Computed values

crystal  symmetry  system  theory  volume [Å³ per atom]  experiment
L12 zirconium trialuminide  Pm-3m  -  r2SCAN+SOC  17.0  ZrAl3 (I4/mmm): volume = 17.26 Å³/atom (diffraction)
TiWIrAl3  Amm2  -  HSE06  14.8  -
rhombohedral Sc2ZnAl3  R-3m  biaxially strained by +0.75% in the (0001) plane  PBEsol  17.5  -
LuAg2In  Fm-3m  -  PBEsol  19.7  -
tetragonal bismuth antimonate  I41/a  -  PBEsol  13.5  BiSbO4 (C2/c): volume = 12.86 Å³/atom (293 K, diffraction)
LiYCl4  C2/m  -1% uniaxial strain along [010]  rVV10  24.7  -
orthorhombic BaPb3S4  Cmmm  ε_[010] = +0.8%, uniaxial  r2SCAN  28.4  -
trigonal In2Bi2Se5  P-3m1  -  rVV10  28.5  -
VPt4  I4/m  -  r2SCAN  14.8  -
hexagonal strontium monotelluride  P63/mmc  ε_[11-20] = +2.4%, uniaxial  PET-MAD-S 1.6 (machine-learned potential)  38.3  -
hexagonal ZrHf2B6  P6/mmm  -  LDA  9.7  -
rhombohedral ordered In0.6Ga0.4P0.6Sb0.4  R3m  -  PET-OMat-S+D3(BJ) (machine-learned potential)  26.7  -
ScAu5  F-43m  -  HSE06  18.8  -
orthorhombic TaRh2B4  Immm  ε_[001] = -1.5%, uniaxial  PBEsol  9.3  -
ZnGaNO  Pmc21  -  PET-OMat-S (machine-learned potential)  12.1  -
RbTaSCl4  C2  -  r2SCAN  29.0  -
cubic Ni2Au  Fd-3m  -  r2SCAN+rVV10  12.5  -
triclinic TlTeS  P1  -  HSE06  32.9  -
tetragonal silver aluminium diselenide  P42/m  -  PBEsol  28.1  AgAlSe2 (I-42d): volume = 23.83 Å³/atom (diffraction)
cubic VAu7  Fm-3m  -  r2SCAN+rVV10  17.1  -
trigonal Ti5MoAl2C4  P-3m1  -  HISS  12.3  -
rhombohedral WReTe4  R3m  -  rVV10  27.0  -
orthorhombic Sr4NiPtCu2P4  Imm2  -  HSE06  20.8  -
h-magnesium monoxide  P63/mmc  -  PBEsol  11.1  MgO (Fm-3m): volume = 9.34 Å³/atom (diffraction)